Computed values

Within mBEEF, PbAt2 [#186] (remark: doubtful: it includes the strain energy of another functional's geometry) is found to have a formation energy of -0.87 eV/atom.
Within DFT (LDA), VW3S4Te4 [#156] (remark: doubtful) is found to have a N(E) within ~0.4 eV of E_F of 0.273 states/eV per atom.
the V2Ca2O7(110) surface [#12] (11.2 Å film) was studied in PBEsol+U, where its calculated bandgap equals 3.57 eV. Experiment gives bulk V2Ca2O7 (P-1) a band gap of 2.67 eV (powder, UV-visible absorption edge).
Within DFT-r2SCAN, an yttrium dopant on a tungsten site in monoclinic wolframite-type WCuO4 (1 in 4) (remark: not the ground state; doubtful: the moment doesn't fit the electron count, so bands are partly filled on this k-mesh) is found to have a calculated largest E_g near the Fermi energy of 1.213 eV and a calculated ε(lowest unoccupied) − ε(highest occupied) of 0.000 eV. In experiments on WCuO4 (phase not stated), the band gap is 2.3 eV (approximate, n-type).
the Sn6In5(110) surface [#12] (16.2 Å film) was studied in DFT-HSE06, where its N(E) within ~0.2 eV of E_F equals 0.406 states/eV per atom.
GaPbIO6 [P312] was studied in MACE-MPA-0 (machine-learned potential) (remark: without LO-TO splitting), where its top zone-centre optical mode equals 646 cm⁻¹.
Within HSEsol, the In3NiPd(10-10) surface [#164] (11.5 Å film) is found to have a N(E) within ~0.2 eV of E_F of 0.357 states/eV per atom.
A phosphorus dopant on an oxygen site (site 7 of 7) in CsHS2O7 [#2] (1 in 28) was studied in MACE-MPA-0 (machine-learned potential), where its energy of substitution equals 3.96 eV.
Within r2SCAN+D3(BJ), RhZn2Ga [P63/mmc] is found to have a N(E) within ~0.2 eV of E_F of 0.431 states/eV per atom.
A bromine dopant on a selenium site in chalcopyrite GaAgSe2 (1 in 16) was studied in DFT-HSE06, where its calculated largest E_g near the Fermi energy equals 1.238 eV and its calculated ε(lowest unoccupied) − ε(highest occupied) equals 0.000 eV. Experimentally, undoped GaAgSe2 (I-42d) has a band gap of 1.83 eV.
A neutral Zr-on-Hf antisite (site 1 of 6) in Hf6Zr2C3N5 [Cm] (48-atom cell) was studied in DFT-r2SCAN, where its N(E) within ~0.4 eV of E_F equals 0.238 states/eV per atom.
Within PET-MAD-S 1.6+D3(BJ) (machine-learned potential), InSbSe3 [#36] is found to have an atomic volume of 26.5 Å^3/atom.